Simulation summary

crystal & symmetry & case & experiment & functional & remark & result \\
\hline
ordered SnSe₀.₇₅S₁.₂₅ & Cm & freestanding sheet, 2L & - & PBE+D3 & - & cleavage energy 0.38 J/m2 \\
AgCsF₃ perovskite & I4/mcm & Cl_F center (6-fold site), 16.7% Cl doping & - & DFT-LDA & - & density of states within about 0.4 eV of the Fermi level 0.158 states/eV per atom \\
ordered Hf₀.₅Ti₀.₅Te₂ & - & freestanding sheet & - & GGA-PBEsol & - & lattice constant a 3.764 Å; lattice constant b 6.579 Å; height between the outermost atoms 3.573 Å \\
half-Heusler niobium iron antimonide(110) & - & 6.2 Å thin film & - & r²SCAN & - & work function 4.14 eV \\
α-cesium chloride(110) & Pm-3m & 14.4 Å thin film & - & PET-OMAD-S (machine-learned potential) & - & surface energy 0.16 J/m2 \\
ordered InP₀.₃₇₅As₀.₆₂₅ & Pm & neutral Va_As center (site 2 of 5), supercell size: 32 atoms, reference: pure elements & - & r2SCAN+D3(BJ) & doubtful: it includes the strain energy of another functional's geometry & formation energy 2.88 eV \\
zinc-blende gallium phosphide(110) & - & 11.7 Å thin film & electron affinity 3.74 eV ((110) face, photoemission ionisation energy less the band gap) & PBEsol+SOC & - & electron affinity 4.23 eV \\
TaNbN2 & P-6m2 & (11-20) surface, 7.4 Å film & - & PET-OMat-S (machine-learned potential) & - & surface energy 2.21 J/m2 \\
CdZnSe2 & P-4m2 & neutral H interstitial, 32-atom cell, from the pure elements & - & SevenNet-0+D3(BJ) (machine-learned potential) & - & formation energy 0.78 eV \\
PbHgTe₂ (lead mercury telluride) & R3m & - & - & PBE+D3(BJ) & doubtful: the gap is so narrow that the bands may be inverted & hole mass (harmonic mean over directions) 0.326 m_e \\
ordered Mg₀.₇₅Zn₀.₂₅O & C2/m & N_O center (next to 5 Mg and 1 Zn), 12.5% N doping & - & GGA-PBE & - & net spin moment of the cell 1 μB; largest spin moment on one atom 0.409 μB \\
Ga3AlO6 & Cm & neutral O interstitial, 30-atom cell, from the pure elements & - & GGA-PBEsol & - & formation energy 2.07 eV \\